Calculated properties

compound; space group; system; functional; result; experiment
Sr(NO3)2; Pa-3; -; RPBE; "elastic constant C33 24.0 GPa; elastic constant C44 7.7 GPa; elastic constant C66 7.7 GPa"; C44 15.9 GPa (cubic, single crystal, 293 K)
InN (indium nitride); -; -; PBE; compression modulus 122 GPa; bulk modulus 139 GPa (wurtzite, X-ray)
NiB; Cmcm; -; PBE; "cell length a 2.950 Å; b lattice parameter 7.366 Å; lattice parameter c 2.983 Å"; a = 2.925, b = 7.396, c = 2.966 Å (diffraction, on the paper's own axes)
trirutile zinc tantalate; -; -; BLYP; ΔE_f -2.67 eV atom⁻¹; -
ferroelectric lithium tantalate; -; -; r2SCAN+rVV10, corrected for spin-orbit coupling; calculated E_g^dir 4.28 eV; smallest direct gap 4.9 eV (298 K)
1T-vanadium(II) chloride; -; -; rev-vdW-DF2; mean atomic volume 20.5 A^3/atom; -
GdB6 (gadolinium hexaboride); No. 221; -; optB88-vdW; cell length a 4.111 Å; a = 4.12 Å (D2_1 (CaB6 type))
BaV2O5(SeO3); No. 62; based on the r2SCAN crystal structure; LC-ωPBE; calculated bandgap energy 8.67 eV; band gap 2.13 eV (powder, UV-vis diffuse reflectance)
γ-tin nitride; -; -; vdW-DF-cx; compression modulus 174 GPa; bulk modulus 149 GPa (γ, spinel, equation of state)
L12 ScRh3; -; -; r2SCAN+rVV10; ΔE_f -0.64 eV atom⁻¹; formation enthalpy -207 kJ/mol (give or take 0.015, by direct synthesis calorimetry)
antifluorite beryllium carbide; -; -; HSE06; calculated bandgap energy 1.90 eV; -
AuCl3 (gold(III) chloride); No. 14; -; MS2; calculated bandgap energy 1.75 eV; -